Computed values

Formula	Space group	System	Method	Remark	Result	experiment
cubic RbPbRhF6	F-43m, No. 216	at 4 GPa	OFR2	-	hole mass (harmonic mean over directions) 4.693 m_e	-
Li3AgAl4O8	R-3m	-	PBEsol	-	hole mass (harmonic mean over directions) 1.510 m_e	-
BaBi2O4	Fd-3m	-	PBEsol	-	hole mass (harmonic mean over directions) 2.104 m_e	-
hexagonal KScS2	P63/mmc, No. 194	-	r2SCAN+D3(BJ)+SOC	-	hole mass (harmonic mean over directions) 0.596 m_e	-
pyrite-type GeN2	Pa-3	+1% biaxial strain in the (001) plane, other dimensions held	PBEsol	-	hole mass (harmonic mean over directions) 0.520 m_e; energy relative to the unstrained cell 3.096 meV/atom; mean in-plane stress, positive in tension 6.043 GPa	-
triclinic C8H8OSe2	P-1, No. 2	at 0.5 GPa	LDA	-	hole mass (harmonic mean over directions) 2.201 m_e	-
ZrS3	P21/m	+2.25% shear strain between [001] and [010]	GFN1-xTB (tight binding)	doubtful: it relaxed to a cell whose proportions differ from the given one's by over 8%	hole mass (harmonic mean over directions) 1.380 m_e; energy relative to the unstrained cell 1.050 meV/atom; shear stress 0.781 GPa	unstrained ZrS3 (P21/m): hole mass 0.87 m_e (along b, nano-ARPES)
C6Cl4O2	P21/c	at 4.5 GPa	r2SCAN+rVV10	-	hole mass (harmonic mean over directions) 1.507 m_e	-
cubic AlN	F-43m, No. 216	-	LDA	doubtful	hole mass (harmonic mean over directions) 0.689 m_e	-
rhombohedral Ga5Al3Sb8	R3m, No. 160	-	r2SCAN	-	hole mass (harmonic mean over directions) 0.110 m_e	-
trigonal S	P3221, No. 154	at 0.5 GPa	r2SCAN+D3(BJ)	-	hole mass (harmonic mean over directions) 1.383 m_e	-
Cd2HgZnS4	Pm	+3% biaxial strain in the (001) plane, other dimensions held	LDA	-	hole mass (harmonic mean over directions) 0.273 m_e; energy relative to the unstrained cell 18.68 meV/atom; mean in-plane stress, positive in tension 4.064 GPa	-
orthorhombic Ca2BiInS5	Cmc21, No. 36	-	PBEsol	-	hole mass (harmonic mean over directions) 0.620 m_e	-
α-PbO	P4/nmm	-2% uniaxial strain along [100]	LDA	-	hole mass (harmonic mean over directions) 1.703 m_e; energy relative to the unstrained cell 0.234 meV/atom; uniaxial stress, positive in tension -0.198 GPa	-
cubic BaGeBr6	Fm-3m, No. 225	-	MS2	doubtful	hole mass (harmonic mean over directions) 2.260 m_e	-
C7H5IO2	P21	at 3 GPa	r2SCAN+rVV10+SOC	-	hole mass (harmonic mean over directions) 1.246 m_e	-